Q: What does PBEsol give for rhombohedral Hf-Ir-Ni compound Hf₂IrNi₃ in R3̄m, No. 166?
A: The theoretical band gap is 0.00 eV.

Q: What does PBEsol give for HfZr2TiN4 in Pmmm?
A: The lowest optical phonon at the zone centre (negative if imaginary) is 118.2 cm⁻¹.

Task: estimate the DD-r2SCANH result for cubic rubidium silver indium chloride Rb₂AgInCl₆ in Fm3̄m, No. 225 (at the lattice parameters of Rb₂AgGaCl₆).
Answer: theoretical band gap 3.73 eV

Task: estimate the PBEsol result for monoclinic strontium niobium fluoride SrNbF₇ in P2₁/m, No. 11.
Answer: transverse speed of sound in a polycrystal 2.470 km/s and elastic Debye temperature 348.0 K

Q: What does PET-OMat-S (machine-learned potential) give for monoclinic Ba₄TeSI₂ in P2/m, No. 10 (remark: without LO-TO splitting)?
A: The highest zone-center phonon is 182 cm-1.

Task: estimate the SCAN result for cubic lithium rubidium mercury telluride LiRbHgTe in F4̄3m, No. 216.
Answer: hole mass (harmonic mean over directions) 0.609 m_e

Task: estimate the BLYP result for trigonal Mn₂SiMoC₄ in P3m1, No. 156 (remark: doubtful: it includes the strain energy of another functional's geometry).
Answer: formation energy 0.18 eV/atom

Task: estimate the PBEsol result for chalcopyrite zinc germanium nitride (+0.5% (001) biaxial strain).
Answer: energy relative to the unstrained cell 0.282 meV/atom and mean in-plane stress, positive in tension 1.139 GPa

Q: What does HSE06 give for L11 PtCu?
A: The theoretical band gap is 0.00 eV.

Task: estimate the HSE06 result for hexagonal TlBr₂I in P6₃/mmc, No. 194.
Answer: theoretical band gap 2.76 eV

Q: What does PBEsol give for orthorhombic Ba-Mg-Au compound BaMg₂Au in Cmcm, No. 63 (remark: without LO-TO splitting)?
A: The highest zone-center phonon is 229 cm-1.

Task: estimate the HSE06+D3(BJ) result for trigonal Zr₃S₄Se₂ in P3m1, No. 156.
Answer: volume 22.2 Å³/atom

Q: What does r²SCAN give for TaRhCo4 in F-43m?
A: The formation energy is -0.19 eV/atom.

Q: What does r²SCAN give for orthorhombic Si₇C in Amm2, No. 38 (-1% (010) biaxial strain)?
A: The density of states within about 0.2 eV of the Fermi level is 0.067 states/eV per atom, the energy relative to the unstrained cell is 2.535 meV/atom and the mean in-plane stress, positive in tension is -2.267 GPa.

Task: estimate the r²SCAN result for rhombohedral Ba₂La₄SO₇ in R3m, No. 160 (remark: doubtful: the cell and its end members may not have kept one structure).
Answer: energy of mixing from BaLa2O4 and BaLa2S4 in the Fd-3m structure 23.69 meV/atom

Q: What does HSE06 give for SrPtZn2 in R-3m?
A: The theoretical band gap is 0.00 eV.

Task: estimate the r²SCAN result for tetragonal strontium calcium nickel carbide SrCa₃Ni₄C₄ in I4̄2m, No. 121.
Answer: formation energy -0.04 eV/atom

Q: What does PBEsol give for tetragonal lithium mercury gallium telluride LiHg₂GaTe₄ in I4̄2m, No. 121?
A: The formation energy is -0.36 eV/atom.

Q: What does r²SCAN give for orthorhombic Y-Co-Sn compound YCoSn₂ in Cmcm, No. 63?
A: The formation energy is -0.41 eV/atom.

Q: What does HSE06 give for hexagonal rubidium indium thallium selenide RbIn₂TlSe₄ in P6̄m2, No. 187?
A: The theoretical band gap is 1.36 eV.

Task: estimate the MACE-MPA-0 (machine-learned potential) result for Co3CuAl2 in P4mm (+3% biaxial strain in the (001) plane, other dimensions held).
Answer: lowest optical phonon at the zone centre (negative if imaginary) 109.5 cm⁻¹

Q: What does LDA give for monoclinic copper mercury indium sulfide Cu₂HgIn₂S₅ in Cm, No. 8 (remark: doubtful: it includes the strain energy of another functional's geometry)?
A: The formation energy is -0.52 eV/atom.

Q: What does DD-r2SCANH give for tetragonal K₂MnCl₄Br₂ in I4/mmm, No. 139 (-1.2% (001) biaxial strain)?
A: The theoretical band gap is 2.06 eV.

Task: estimate the PBEsol result for trigonal Fe-Mo-Al compound FeMo₃Al₂ in P3m1, No. 156 (remark: not the ground state).
Answer: energy of mixing from Fe2Al and Mo2Al in the P-3m1 structure 90.12 meV/atom, Poisson's ratio (Hill average) 0.332, longitudinal speed of sound in a polycrystal 6.212 km/s, transverse speed of sound in a polycrystal 3.115 km/s and elastic Debye temperature 428.9 K

Q: What does BLYP give for tetragonal SrYNO in P4/mmm, No. 123?
A: The electron effective mass is 0.27 m_e.

Q: What does PBEsol give for tetragonal Na₂SrSiO₄ in I4̄2m, No. 121?
A: The bulk modulus is 75 GPa.

Task: estimate the HSE06+BSE result for SnAlF5 in Immm.
Answer: binding energy of the lowest direct exciton 1.851 eV, energy of the lowest bright exciton 3.604 eV and refractive index at 589 nm with excitons 1.742

Q: What does PBEsol give for monoclinic rubidium gold copper selenide Rb₂AuCuSe₂ in C2/m, No. 12 (-2% uniaxial deformation along [001])?
A: The theoretical smallest direct gap is 1.308 eV.

Q: What does PBEsol+D3 give for rhombohedral bismuth aluminum fluoride BiAlF₆ in R3̄, No. 148 (under 4 GPa)?
A: The theoretical band gap is 5.04 eV.

Q: What does MACE-MPA-0 (machine-learned potential) give for monoclinic mercury(II) molybdate in C2/c, No. 15 (+2.4% (100) biaxial strain)?
A: The energy relative to the unstrained cell is 3.157 meV/atom and the mean in-plane stress, positive in tension is 1.328 GPa.

In experiments on Sr2SnO4 (Cmce), the optical gap is 4.6 eV (roughly, at an unstated temperature, by optical absorption).
Task: estimate the HISS result for Sr2SnO4 in Pbam.
Answer: theoretical band gap 5.14 eV

Q: What does SevenNet-l3i5 (machine-learned potential) give for tetragonal Ti-Ir-Ni-Zn compound TiIrNiZn in I4̄m2, No. 119 (remark: without LO-TO splitting)?
A: The highest zone-center phonon is 193 cm-1.